Calculated properties

MnP (Fm-3m); DFT-r2SCAN; volume 15.6 Å³/atom [measured: MnP (Pnma): volume 12.34 Å³/atom (diffraction)]
SrZn(CO3)2 (P-42_1m); DFT-r2SCAN; volume 13.3 Å³/atom
KFeS2 (C2/c); DFT-r2SCAN; volume 25.0 Å³/atom [measured: volume 24.80 Å³/atom (diffraction)]
KLi2F3 (Immm); DFT-r2SCAN; volume 11.4 Å³/atom
BaFe2O4 (P6322); DFT-r2SCAN; volume 16.1 Å³/atom [measured: BaFe2O4 (Cmc21): volume 15.47 Å³/atom (diffraction)]
Nd2CrO4 (I4/mmm); DFT-r2SCAN; volume 13.9 Å³/atom
Mg2NiCo2Se5 (P-4m2); DFT-r2SCAN; volume 23.3 Å³/atom
alpha-Cr2O3; r2SCAN+U; volume 9.7 Å³/atom [measured: volume 9.65 Å³/atom (diffraction)]
LaMnSbO (P4/nmm); r2SCAN+rVV10; volume 21.3 Å³/atom
Sc2NBr (P63/mmc); DFT-r2SCAN; volume 16.0 Å³/atom
Ba2AlF7 (P4/nmm); DFT-r2SCAN; volume 15.4 Å³/atom
ReO3-type FeF3 (Pm-3m); r2SCAN+U; volume 14.3 Å³/atom [measured: FeF3 (R-3c): volume 12.98 Å³/atom (diffraction)]
antifluorite Li2Te (Fm-3m); DFT-r2SCAN; volume 23.0 Å³/atom [measured: volume 22.93 Å³/atom (diffraction)]
Ba2FeF6 (I4/mmm); r2SCAN+U; volume 15.3 Å³/atom